Simulation summary

We ran r2SCAN meta-GGA on W15O42(PO4)2 (R-3) and found that its volume is 16.0 Å³ per atom. We ran r2SCAN, of the electrons alone, at long wavelengths on Bi2SnTe4 (R-3m) and found that its birefringence is 0.889 and its refractive index is 5.531. We ran r2SCAN meta-GGA on Ca4Ta3NbN8 (P63/mmc) and found that its density is 7.86 g/cm³, its energy above competing phases is 82 meV/atom, its cohesive energy is 6.17 eV/atom and its states at Fermi level is 0.29 per eV per atom. When Ti4VN5 (I4/m) is calculated with r2SCAN meta-GGA, the density is 5.51 g/cm³, the energy above competing phases is 8 meV/atom, the cohesive energy is 6.55 eV/atom and the states at Fermi level is 0.27 per eV per atom. We ran r2SCAN meta-GGA on Sc3Ru4In (Im-3m) and found that its density is 8.32 g/cm³, its energy above competing phases is 20 meV/atom, its cohesive energy is 5.43 eV/atom and its states at Fermi level is 0.79 per eV per atom. When BaPtGe (P213) is calculated with r2SCAN meta-GGA, the bulk modulus is 73 GPa. We ran DFT (PBEsol) on Zr3Zn (P4/mmm) and found that its shear modulus is 39 GPa and its Young's modulus is 104 GPa. We ran r2SCAN meta-GGA on YAlTeO6 (P-31c) and found that its lattice thermal conductivity along a at 300 K by the Boltzmann equation in r2SCAN is 12.63 W/(m K), its lattice thermal conductivity along b at 300 K by the Boltzmann equation in r2SCAN is 12.63 W/(m K), its lattice thermal conductivity along c at 300 K by the Boltzmann equation in r2SCAN is 9.92 W/(m K), its free path beyond which half of the heat is carried at 300 K by the Boltzmann equation in r2SCAN is 46.0 nm, its mean lattice thermal conductivity with one isotope of each element at 300 K by the Boltzmann equation in r2SCAN is 11.83 W/(m K) and its share of the heat-carrying phonons' scattering that is by four-phonon collisions at 300 K by the Boltzmann equation in r2SCAN is 2.2 %. When Be2AlPN4 (Pmn2_1) is calculated with Boltzmann equation in the hybrid HSE06, the share of the lattice thermal conductivity that is tunnelling between modes at 300 K by the Boltzmann equation in HSE06 is 0.20 %, the ratio of the best direction's lattice thermal conductivity to the worst's at 300 K by the Boltzmann equation in HSE06 is 1.35, the lattice thermal conductivity in its worst direction at 300 K by the Boltzmann equation in HSE06 is 86.27 W/(m K), the mean width of the phonons, as a share of their frequency, at 300 K by the Boltzmann equation in HSE06 is 0.22 % and the mean lattice thermal conductivity in HSE06 at 300 K is 103.6 W/(m K). When Sr2AgCu2V3O12 (I4_1/a) is calculated with r2SCAN+U, the density is 4.91 g/cm³ and the energy above competing phases is 31 meV/atom. When Mg3HgCd2Sb12 (C2) (temperature: 600, bands: hse06, carriers: holes, doping: 19) is calculated with perturbation theory (r2SCAN), the electronic permittivity, as AMSET was given it is 16.2. When Bi4WMoO12 (P2_1) is calculated with r2SCAN meta-GGA, the density is 8.68 g/cm³, the energy above competing phases is 1 meV/atom and the cohesive energy is 4.95 eV/atom. We ran r2SCAN+rVV10 on Cu2HgGeTe3S (Cm) and found that its density is 6.54 g/cm³, its energy above competing phases is 36 meV/atom, its cohesive energy is 3.12 eV/atom and its states at Fermi level is 0.02 per eV per atom. When NaAl3O6H2 (R-3m) is calculated with r2SCAN meta-GGA, the shear modulus is 88 GPa and the Young's modulus is 227 GPa. When TbReCo (Imma) is calculated with r2SCAN meta-GGA (remark: 4f moments left out), the net moment per magnetic atom with spins free to turn is 0.00 μB and the magnetisation with spins free to turn is 0.00 T. Experimentally, Co2MnSi (Fm-3m) has a formation enthalpy of -169.6 kJ/mol (powder, 298 K, high-temperature direct synthesis calorimetry). When full-Heusler Co2MnSi is calculated with r2SCAN meta-GGA, the formation energy is -0.49 eV per atom. We ran r2SCAN meta-GGA on TaMn2 (Fd-3m) and found that its mean absorption of a small sphere in water from 400 to 700 nm is 10.1 μm² per μm³. When MgCu (Pm-3m) is calculated with r2SCAN meta-GGA, the density is 4.81 g/cm³, the energy above competing phases is 50 meV/atom, the cohesive energy is 2.86 eV/atom and the states at Fermi level is 0.28 per eV per atom. We ran r2SCAN+U on NaFePtO4 (P2/m) and found that its computed band gap is 1.81 eV. We ran r2SCAN+U on SrCu10O6 (C222) and found that its volume is 14.1 Å³ per atom. We ran r2SCAN+rVV10 on SnS (P4_12_12) and found that its net magnetic moment is 0.00 μB per atom. Experimentally, Lu2WO6 (P2/c) has a volume of 11.96 Å³/atom (300 K, diffraction). We ran r2SCAN meta-GGA on Lu2WO6 (P2/c) and found that its volume is 11.9 Å³ per atom. When LiPtAsO5 (P-1) is calculated with HSE06 hybrid DFT, the computed least direct gap is 4.05 eV. We ran a fit to the RPA's screening (on r2SCAN's bands) on RbBaSb (P6_3/mmc) and found that its inverse range of the screening is 1.12 Å⁻¹. We ran r2SCAN+rVV10 on Se2S (C2/m) and found that its bulk modulus is 28 GPa. When Lu3AsSeS (Imm2) is calculated with r2SCAN+rVV10, the volume is 21.2 Å³ per atom. When CaGeTe2 (Pmn2_1) is calculated with r2SCAN+rVV10, the density is 5.09 g/cm³, the energy above competing phases is 60 meV/atom and the cohesive energy is 3.76 eV/atom. We ran r2SCAN meta-GGA on Bi2Nb8O7 (I4/mmm) and found that its volume is 16.2 Å³ per atom. We ran HSE06 hybrid DFT on Sc2Se2S (R-3m) and found that its computed least direct gap is 2.69 eV. We ran r2SCAN+rVV10, for the best-conducting or the mean polarisation on In3O4 (Fd-3m) and found that its energy of the lowest plasmon for the best-conducting or the mean polarisation is 2.05 eV. We ran r2SCAN+rVV10 on ordered Ga0.5Al0.5N (Pmc2_1) and found that its volume is 10.8 Å³ per atom. We ran Ziman's formula (on r2SCAN's electron-phonon coupling, with PBEsol's spin-orbit correction) on Hf2Al5Si (P-4m2) (spin-orbit: if heavy) and found that its rise of the phonon-limited resistivity with temperature at 300 K in r2SCAN, with any correction for spin-orbit coupling is 0.396 % per K.